{"formula": "Br1 Fe1 O5 Te2", "sg": "P21/c", "xc": "r2SCAN+D3", "atomic volume [Å^3/atom]": 17, "experiment": "volume 16.67 Å³/atom (291 K, diffraction)"}
{"formula": "Heusler LiPd2Ge", "xc": "SCAN", "longitudinal velocity of sound [km s⁻¹]": 4.51, "v_T [km s⁻¹]": 1.88, "Debye temperature θ_D [K]": 246, "experiment": "Debye temperature 244 K (from the heat capacity's T³ term, on a polycrystal)"}
{"formula": "bismuth thiophosphate (BiPS4)", "sg": "Ibca", "xc": "HSEsol", "atomic volume [Å^3/atom]": 24, "experiment": "volume 24.13 Å³/atom (diffraction)"}
{"formula": "CuV2S4", "sg": "Fd-3m", "xc": "r2SCAN+rVV10", "total magnetic moment per atom [μB per atom]": 0.4}
{"formula": "forsterite (Mg2SiO4)", "sg": "Pnma", "case": "on the r2SCAN structure", "xc": "CAM-B3LYP", "calculated E_g^dir [eV]": 10.03, "experiment": "band gap 8.8 eV (forsterite)"}
{"formula": "C15 LaIr2", "xc": "rev-vdW-DF2", "atomic volume [Å^3/atom]": 19, "experiment": "volume 18.92 Å³/atom (diffraction)"}
{"formula": "orthorhombic perovskite strontium plumbate", "xc": "r2SCANh", "calculated band gap [eV]": 1.5, "experiment": "band gap 1.76 eV (optical)"}
{"formula": "thenardite (Na2SO4)", "sg": "Fddd", "xc": "r2SCAN+rVV10", "static dielectric constant κ": 5, "experiment": "static permittivity 7.9 (298 K)"}
{"formula": "Cs2AgBiCl6 double perovskite", "sg": "Fm-3m", "xc": "DFT-PBE", "length of lattice vector a [Å]": 10.953, "experiment": "a = 10.793 Å (cubic double perovskite, single crystal, 298 K, single-crystal X-ray diffraction)"}
{"formula": "zinc blende ZnS", "xc": "PBE+D3", "single-crystal elastic constant C33 [GPa]": 103, "single-crystal elastic constant C44 [GPa]": 47.1, "single-crystal elastic constant C66 [GPa]": 47.1, "experiment": "C44 44.6 GPa (cubic)"}
{"formula": "S3 Ta1 Tl1", "sg": "Pnma", "xc": "MS2", "calculated E_g^dir [eV]": 0.59, "experiment": "optical gap 0.78 eV (at an unstated temperature)"}
{"formula": "TlAsSe2", "sg": "P21/c", "xc": "HSE06+D3", "atomic volume [Å^3/atom]": 26, "experiment": "volume 27.29 Å³/atom (293 K, diffraction)"}